| formula | space group | system | expt. | method | remark | result |
|---|---|---|---|---|---|---|
| Fe3CoB2 | Fmm2 | - | - | DFT-PBE | - | magnetic moment per atom 1.06 μB/atom |
| Ag3As | P63/mmc | - | - | DFT-PBE | - | N(E) within ~0.2 eV of EF 0.210 states/eV per atom |
| GaScAl2O6 | Imm2 | - | - | DFT (LDA) | doubtful: it includes the strain energy of another functional's geometry | E_f -3.11 eV per atom |
| MgCdZn2S4 | P3m1 | under biaxial strain of +2% in the (0001) plane, other dimensions fixed | - | DFT-r2SCAN | - | average distance from each atom to its closest neighbor 2.402 Å; d_min(Zn–first shell) 2.346 Å; maximum distance from Zn to its first-shell neighbors 2.427 Å |
| Co2Pt2PdNi | C2/m | at p = 3 GPa | - | SevenNet-0 (machine-learned potential) | - | mean atomic volume 13.3 Å³/atom |
| PbSnSeTe | P4/mmm | uniaxial strain ε = -2% along [110] | - | DFT (LDA) | - | energy relative to the unstrained structure 5.982 meV atom⁻¹; applied uniaxial stress (σ > 0 for tension) -3.287 GPa |
| β-InGaO3 | - | biaxially strained by -3% in the (001) plane | - | DFT-PBEsol | - | energy relative to the unstrained structure 19.57 meV atom⁻¹; mean in-plane stress (negative in compression) -8.019 GPa |
| Fe2IrCu5 | I4/mmm | at p = 8 GPa | - | DFT-PBE | - | magnetic moment per atom 0.77 μB/atom |
| InGaAl4P6 | C222 | uniaxial ε_[010] = +1.5%, ε⊥ = 0 | - | HSE06@PBE | - | computed smallest valence-to-conduction band gap at the same k-point 2.262 eV |
| TaMo | R-3m | - | - | EAM (force field) | - | mean atomic volume 16.7 Å³/atom |
| WSnO4 | Pnna | +1.2% biaxial strain in the (010) plane | unstrained WSnO4 (β, P213): optical gap = 2.91 eV (powder, microcubes) | DFT-r2SCAN | - | computed smallest valence-to-conduction band gap at the same k-point 1.565 eV |
| YAlN2 | Ima2 | - | - | DFT-PBEsol | doubtful: it includes the strain energy of another functional's geometry | energy per atom referenced to the R3m atomic arrangement -18.23 meV atom⁻¹ |
| HfVS4 | P-3m1 | biaxially strained by -3.6% in the (0001) plane | - | DFT (LDA) | doubtful | magnetic moment per atom 0.05 μB/atom |
| YTiAl2O6 | I-42m | - | - | mBJ | - | largest atomic spin magnetic moment 0.905 μB |
| W4SeTe7 | P3m1 | biaxially strained by -2% in the (0001) plane | - | rev-vdW-DF2 | - | computed smallest valence-to-conduction band gap at the same k-point 0.893 eV |
| Ba2TiPbO6 | P4/mmm | - | - | PW91 | doubtful: it includes the strain energy of another functional's geometry | E_f -2.47 eV per atom |
| TaN | Fm-3m | on the lattice of ZrN | - | DFT-PBE | - | average distance from each atom to its closest neighbor 2.298 Å; mean bond length between the Ta site and its 6 nearest neighbours 2.298 Å |
| zircon-type ScPO4 | I41/amd | - | volume = 10.50 Å³/atom (diffraction) | MACE-MPA-0 (machine-learned potential) | - | mean atomic volume 10.9 Å³/atom |
| chair graphane (CH) | - | applied [11-20]–[1-100] shear of +1.5% | - | SevenNet-0+D3(BJ) (machine-learned potential) | - | energy relative to the unstrained structure 0.652 meV atom⁻¹; shearing stress (τ) 2.367 GPa |
| PbHfCSn | R3m | at p = 1 GPa | - | DFT-PBE | - | N(E) within ~0.2 eV of EF 0.597 states/eV per atom; average Fermi velocity 5.387 10⁵ m/s |
| Ba2ZrTiO6 | Amm2 | - | - | WC | doubtful | hole eff. mass (directional harmonic avg.) 1.218 mₑ |
| MnBr2 | - | 2D form, in the FeBr2 lattice | - | DFT-PBE | - | magnetic moment per atom 1.67 μB/atom |
| Zr3Ta5C8 | R-3m | +0.8% uniaxial strain along [0001] | - | DFT-PBEsol | - | N(E) within ~0.4 eV of EF 0.284 states/eV per atom; energy relative to the unstrained structure 0.982 meV atom⁻¹; applied uniaxial stress (σ > 0 for tension) 3.555 GPa |
| L12 ScPd3 | Pm-3m | on the lattice of LuPd3 | - | DFT-PBE | - | N(E) within ~0.2 eV of EF 0.636 states/eV per atom; average Fermi velocity 3.745 10⁵ m/s; GH 49.81 GPa; polycrystalline Young's modulus (Hill) 129.4 GPa; C11 151.7 GPa; C12 85.11 GPa |
| LiAgTa2O6 | R3 | - | - | DFT-PBEsol | - | me* 0.86 mₑ |
| YNb3C3 | P-6m2 | -3% biaxial strain in the (0001) plane | - | PET-OMAD-S (machine-learned potential) | doubtful: it relaxed to a cell whose proportions differ from the given one's by over 8% | mean atomic volume 15.6 Å³/atom |
| W3SeO12 | Pmm2 | - | - | DFT-PBE | doubtful: it includes the strain energy of another functional's geometry | E_f -1.56 eV per atom |
| Sn2ZrTiO6 | R3m | - | - | HSEsol | - | computed smallest valence-to-conduction band gap at the same k-point 3.414 eV |
| Cs2VPbI6 | Fm-3m | - | - | DFT-PBEsol | - | D_calc 5.136 g/cm3; average distance from each atom to its closest neighbor 3.106 Å; cell length a 11.85 Å; average first-shell bond length around the I site 2.793 Å |
| Ge9Si | I-4m2 | applied [100]–[001] shear of +2.25% | - | Tersoff (force field) | - | energy relative to the unstrained structure 2.374 meV atom⁻¹; shearing stress (τ) 1.511 GPa |
| NbTaC2 | P4/mmm | on the lattice of HfTaC2 | - | DFT (LDA) | - | N(E) within ~0.2 eV of EF 0.345 states/eV per atom; average Fermi velocity 8.371 10⁵ m/s |
| KLaCrO3 | C2 | - | - | DFT-r2SCAN | - | largest atomic spin magnetic moment 2.638 μB |